r2SCAN meta-GGA predicts that a (001) slab of CuAu-ordered InCuTe<sub>2</sub> (space group P-4m2, No. 115) (remark: may be polar) has a surface energy of 0.82 J/m². r2SCAN meta-GGA gives Y2Co2O7 (space group Fd-3m) a shear modulus of 96 GPa and a Young's modulus of 250 GPa. the study of doping limits (r2SCAN, against HSE06's band edges) predicts that tetragonal MgNaSb (space group P4/nmm, No. 129) has a n-type doping limit below the conduction-band bottom of -0.106 eV and a p-type doping limit above the valence-band top of -0.23 eV. r2SCAN meta-GGA predicts that the Be<sub>i</sub> defect in orthorhombic ZrSc<sub>2</sub>N<sub>3</sub> (space group Immm, No. 71) has a binding energy of one added Be atom of -4.17 eV, a volume that one added Be atom takes up of 6.8 Å³ and a change of the cell's net moment with one Be atom added of 0.00 μB. r2SCAN meta-GGA gives monoclinic Y<sub>5</sub>Ge<sub>2</sub>O<sub>12</sub> (space group C2/m, No. 12) a formation energy of -3.15 eV per atom. r2SCAN meta-GGA gives trigonal FeMn<sub>4</sub>Ge<sub>3</sub> (space group P-31m, No. 162) a net magnetic moment of 1.88 μB per atom. Experiment gives Mn0.8Fe0.2Ge0.6 (alloy, P63/mcm) a saturation moment per atom of 1.469 μB (saturation moment per metal atom). py-sc-fermi, on r2SCAN's energies with HSE06's band edges predicts that cubic Be<sub>3</sub>ZnTe<sub>4</sub> (space group P-43m, No. 215) (remark: perhaps far too low) has a log10 of the free electrons per cm³ at 300 K of 0.00. the study of adsorption in BEEF-vdW (on RPBE's structures) predicts that a (110) slab of L21 AlCrFe<sub>2</sub> has a spread of the adsorption energy of O over BEEF-vdW's ensemble of 0.21 eV, a spread of the adsorption energy of C over BEEF-vdW's ensemble of 0.31 eV and a spread of the adsorption energy of C less that of O over BEEF-vdW's ensemble of 0.35 eV. RPBE gives a (110)-oriented surface of tetragonal Al2AsBi (space group I-42d) (remark: on (110), C next to Bi, O to Al) a barrier to splitting gaseous CO2 in RPBE of 0.872 eV, a transition-state energy for splitting CO2 in RPBE of 0.87 eV and an energy of CO2's fragments side by side in RPBE of 0.53 eV. r2SCAN meta-GGA gives monoclinic IrLa<sub>4</sub>O<sub>7</sub> (space group C2/m, No. 12) a density of 7.66 g/cm³, an energy above competing phases of 60 meV/atom, a cohesive energy of 6.71 eV/atom and a states at Fermi level of 0.17 per eV per atom. r2SCAN+rVV10 predicts that hexagonal Cs<sub>3</sub>OI (space group P6<sub>3</sub>/mmc, No. 194) has a net magnetic moment of 0.00 μB per atom. r2SCAN+rVV10 predicts that tetragonal AlKTe<sub>2</sub> (space group I4/mcm, No. 140) has a volume of 31.8 Å³ per atom.